First-principles data

[LDA] rhombohedral graphite (C) (#166), initially R3̄m, polymorph 1: mean atomic volume = 8 Å^3/atom; vs experiment: volume = 8.74 Å³/atom (diffraction)
[WC] wurtzite AlSb (P63mc), started as wurtzite: mean atomic volume = 29 Å^3/atom; vs experiment: AlSb (F-43m): volume = 28.86 Å³/atom (diffraction)
[PBEsol] ordered W₀.₇₅Mo₀.₂₅Si₂ (#12), under 5 GPa pressure: mean atomic volume = 13 Å^3/atom
[LDA] GeWO₅ (#51), uniaxial strain ∥ [100]: +1%: mean atomic volume = 11 Å^3/atom
[PBE] matlockite-type BaFCl, uniaxial strain ∥ [110]: -0.5%: mean atomic volume = 24 Å^3/atom; vs experiment: unstrained BaFCl (P4/nmm): volume = 23.56 Å³/atom (diffraction)
[GFN1-xTB (tight binding)] ordered Si₀.₅Sn₀.₅ (#160): mean atomic volume = 28 Å^3/atom
[PBEsol] YScN₂ (#12), ordered R3̄m structure: mean atomic volume = 13 Å^3/atom
[PBE] KLaHf₂O₆ (#25): mean atomic volume = 14 Å^3/atom
[PET-OMat-S (machine-learned potential)] PbSrTi₂O₆ (#99), uniaxial strain ∥ [110]: +1.5%: mean atomic volume = 13 Å^3/atom
[PBE] La2FeAlO6 (P4/mmm), at 10 GPa: mean atomic volume = 11 Å^3/atom
[PET-MAD-S 1.6 (machine-learned potential)] CsGeI₂Br (#47), uniaxial strain ∥ [100]: +1%: mean atomic volume = 40 Å^3/atom
[PBEsol] Ag3SiP7 (P21/m): mean atomic volume = 18 Å^3/atom